Task: estimate the GGA-PBE result for B1 lead selenide (at p = 1 GPa).
Answer: volume 29.3 Å³/atom
In the lab, PbSe (Fm-3m) at ambient pressure shows a volume of 28.67 Å³/atom (298 K, diffraction).

Q: What does PET-OMAD-S (machine-learned potential) give for tetragonal Cs2GeBrI5 in I4mm (remark: without LO-TO splitting)?
A: The top optical phonon is 180 cm-1.

Q: What does GGA-PBE give for monoclinic Ti3CuAl2 in P2/m ((001) in-plane biaxial strain of +2%)?
A: The lattice constant a is 4.924 Å, the lattice constant b is 2.918 Å, the lattice constant c is 6.693 Å, the density is 4.512 g/cm³, the mean distance to the nearest neighbour is 2.679 Å and the shortest distance from Ti to its first shell of neighbours is 2.692 Å.

Q: What does GGA-PBEsol give for CoNi in P4/nmm?
A: The density of states within about 0.2 eV of the Fermi level is 1.268 states/eV per atom, the spin polarisation near the Fermi level is -74.89 % and the largest spin moment on one atom is 1.627 μB.
Experimentally, CoNi (Fm-3m) has an ordered moment of 1.8 μB (for Co, neutron diffraction).

Q: What does GGA-PBE give for tetragonal ordered BaZr0.5Ti0.5O3 in P4/mmm (initial symmetry Pmm2)?
A: The volume is 14.0 Å³/atom.

Task: estimate the optB88-vdW result for orthorhombic Fe3Co3Ni2 in Pmmm.
Answer: energy of formation -0.02 eV/atom

Q: What does r2SCAN meta-GGA give for monoclinic ordered Mg0.5Zn0.5O in Cm (at p = 4 GPa)?
A: The longest distance from Mg to its first shell of neighbours is 1.953 Å and the change in volume is -2.688 %.

Task: estimate the SevenNet-0 (machine-learned potential) result for monoclinic KSrFe4As4 in C2/m.
Answer: volume 19.1 Å³/atom